Formula, Space group, System, Theory, Remark, Result, experiment
RuPdSi4, R-3m, -, DFT (r2SCAN), doubtful, density of states within about 0.4 eV of the Fermi level 0.337 states/eV per atom, -
InGa2N3, Cmc21, "(100) facet, 9.9 Å film", PET-MAD-S 1.6 (machine-learned potential), -, surface energy 1.8 J/m², -
ordered Sn0.5Si0.375Ge0.125O2, Imm2, "neutral vacancy on the oxygen sublattice (VO) (site 5 of 8), 24-atom cell, from the pure elements", DFT-PBE, -, formation energy 3.6 eV, -
GeSb2SeTe3, R3m, -, rVV10, doubtful: the gap is so narrow that the bands may be inverted, hole mass (harmonic mean over directions) 0.275 m_e, -
ScAl3C3, P63/mmc, "neutral Sc vacancy, 56-atom cell, from the pure elements", DFT (r2SCAN), doubtful, formation energy 7.0 eV, -
ordered BiSbSe0.5S0.5Te2, -, atomically thin sheet, DFT (r2SCAN), -, mean distance to the nearest neighbour 2.924 Å; height between the outermost atoms 7.143 Å; lattice constant a 4.238 Å; lattice constant b 7.379 Å; mean distance from Se to its 6 nearest neighbours 3.057 Å; mean distance from S to its 6 nearest neighbours 3.015 Å, -
BiSbSeTe2, R3m, "hafnium-on-antimony substitution (HfSb), 1 in 7", rev-vdW-DF2, doubtful, substitution energy -1.8 eV, -
BP, P63/mmc, -, rev-vdW-DF2, -, volume 16 Å³ per atom, BP (F-43m): volume = 11.77 Å³/atom (diffraction)
Tl2O, R-3m, "atomically thin sheet, 1 layer", r²SCAN+D4, -, ionization potential 5.0 eV, -
rutile HfO2, P42/mnm, "(001) facet, 8.0 Å film", hybrid DFT (HSE06), -, electron affinity 1.7 eV, HfO2 (phase not stated): electron affinity = 2.7 eV
ordered In0.75Ga0.25P, Cm, "(010) facet, 4.1 Å film", DFT (r2SCAN), -, electron affinity 3.6 eV, -
W3MoSi8, P2/m, "neutral W vacancy (site 1 of 2), 24-atom cell", r²SCAN+D3(BJ), -, density of states within about 0.4 eV of the Fermi level 0.091 states/eV per atom, -
HfSnSe3S, P1, -, DFT-PBEsol, -, density 7.073 g/cm³; mean distance to the nearest neighbour 2.626 Å; lattice constant a 6.112 Å; lattice constant b 6.592 Å; lattice constant c 6.606 Å; mean distance from S to its 3 nearest neighbours 2.629 Å, -
HfNbAlC, P-3m1, "scandium-on-hafnium substitution (ScHf), 1 in 8", DFT-PBEsol, -, substitution energy 0.5 eV, -
Pt3Ge, C2/m, "(010) facet, 7.8 Å film", MACE-MPA-0 (machine-learned potential), -, surface energy 1.6 J/m², -
Cd2ZnTe3, P3m1, "(11-20) surface, 4.6 Å film", HSE06@PBE, -, calculated band gap 2.7 eV, -